{"formula": "Fe5Co2PdNi2", "sg": "P4/mmm, #123", "xc": "GGA-PBEsol", "ρ [g cm⁻³]": 8.997, "average nearest-neighbor distance [Å]": 2.442, "lattice parameter a [Å]": 2.928, "c-axis length [Å]": 13.37, "⟨d⟩ from the Pd site to its 14 NNs [Å]": 2.730}
{"formula": "BaPI", "sg": "Cc, #9", "case": "+1.6% (010) biaxial strain", "xc": "PBE+D3", "computed energy band gap [eV]": 0.24}
{"formula": "Ge3SiO8", "sg": "P2/m, #10", "case": "under 10 GPa", "xc": "vdW-DF-C09", "electron effective mass m* [m_e]": 0.33}
{"formula": "PtAgCu2", "sg": "P2/m, #10", "xc": "LAK", "average DOS within approximately ±0.2 eV of the Fermi level [states/eV per atom]": 0.299, "avg. Fermi velocity v_F [10⁵ m/s]": 8.226}
{"formula": "In3Ga2P2As3", "sg": "R3m, #160", "case": "+1% (0001) biaxial strain", "xc": "SevenNet-0 (machine-learned potential)", "cell volume per atom [Å³ per atom]": 26.2}
{"formula": "WMoO6", "sg": "Pmm2, #25", "case": "-0.75% [001] uniaxial strain", "xc": "GGA-PBEsol", "lattice parameter a [Å]": 3.769, "lattice parameter b [Å]": 7.500, "c-axis length [Å]": 3.923, "ρ [g cm⁻³]": 5.627, "average nearest-neighbor distance [Å]": 1.819, "distance from tungsten to the closest atom in its first coordination shell [Å]": 1.770}
{"formula": "V3AgZn8", "sg": "P4/mmm", "xc": "GGA-PBE", "remark": "doubtful", "average DOS within approximately ±0.4 eV of the Fermi level [states/eV per atom]": 0.566, "spin polarization around the Fermi energy [%]": 6.42, "largest local magnetic moment (spin contribution) [μ_B]": 1.723}
{"formula": "In4GaAlN6", "sg": "P3m1, #156", "case": "+1% [11-20] uniaxial strain", "xc": "LDA", "directional harmonic mean hole mass ⟨1/m_h*⟩⁻¹ [m_e]": 0.166, "strain energy E_s [meV atom⁻¹]": 0.733, "longitudinal stress in uniaxial tension (+) or compression (−) [GPa]": 1.814}
{"formula": "PtCu2", "sg": "P-3m1", "case": "+1.5% biaxial strain in the (0001) plane, other dimensions held", "xc": "SCAN", "computed energy band gap [eV]": 0.00}
{"formula": "InBN2", "sg": "R3m, #160", "xc": "MACE-MPA-0 (machine-learned potential)", "cell volume per atom [Å³ per atom]": 10.7}
{"formula": "ScTeCl", "case": "2D slab, uniaxial Δa/a_0 = -1%, with a the shortest lattice vector", "xc": "GGA-PBEsol", "valence band maximum below the vacuum level [eV]": 6.98}
{"formula": "Sr5V3Mn2O15", "sg": "P-3m1, #164", "xc": "PBE+U", "lattice parameter a [Å]": 5.612, "c-axis length [Å]": 11.58}
{"formula": "SnSi3O8", "sg": "P2/m, #10", "case": "-0.8% (001) biaxial strain", "xc": "GGA-PBEsol", "cell volume per atom [Å³ per atom]": 8.8}
{"formula": "GeBi2Se2Te2", "sg": "I-4m2, #119", "case": "under 2 GPa", "xc": "GGA-PBE", "cell volume per atom [Å³ per atom]": 30.5}
{"formula": "SnO2 (tin(IV) oxide)", "sg": "Pbca, #61", "xc": "HSEsol", "computed direct gap E_g,dir [eV]": 2.897, "experiment": "SnO2 (rutile, P42/mnm): band gap = 3.8 eV (powder, UV-vis-NIR diffuse reflectance)"}
{"formula": "Zr3Ti2N5", "sg": "C2/m", "xc": "MACE-MPA-0 (machine-learned potential)", "G_VRH [GPa]": 125.5, "E_Hill [GPa]": 322.2, "Poisson's ratio (Hill)": 0.283, "longitudinal wave speed c_L in a polycrystal [km s⁻¹]": 8.007, "transverse elastic wave velocity in the polycrystal [km s⁻¹]": 4.404, "Debye temperature from elastic wave velocities [K]": 651.8}
{"formula": "PdTe2", "sg": "P-3m1", "case": "at 3 GPa", "xc": "GGA-PBE", "frequency of the lowest Γ-point optical mode (negative values denote imaginary frequencies) [cm^-1]": 75.64}
{"formula": "WSSe", "case": "2D slab", "xc": "optB88-vdW", "average in-plane Young's modulus of the sheet [N/m]": 128.1}
{"formula": "Co2GeSi", "sg": "P21, #4", "case": "under +4.5% shear between [001] and [010]", "xc": "r²SCAN", "computed energy band gap [eV]": 0.00}
{"formula": "berthierite (FeSb2S4)", "case": "-2.4% [100] uniaxial strain", "xc": "GGA-PBEsol", "remark": "doubtful", "strain energy E_s [meV atom⁻¹]": 2.515, "longitudinal stress in uniaxial tension (+) or compression (−) [GPa]": -1.821}
{"formula": "InGaSe2", "sg": "P-3m1", "case": "+1.2% biaxial strain in the (0001) plane", "xc": "PBE+D3(BJ)", "remark": "doubtful: the gap is so narrow that the bands may be inverted", "electron effective mass m* [m_e]": 0.06}
{"formula": "HfSn3S7Se", "sg": "P3m1, #156", "case": "under 4.5 GPa", "xc": "HSE06@PBE", "computed energy band gap [eV]": 1.21}
{"formula": "MgAl2ZrO6", "sg": "R32, #155", "case": "under 6 GPa", "xc": "revPBE", "computed energy band gap [eV]": 3.85}
{"formula": "Ru2IrCo", "sg": "P3m1, #156", "case": "+2% (0001) biaxial strain", "xc": "GGA-PBE", "cell volume per atom [Å³ per atom]": 13.8}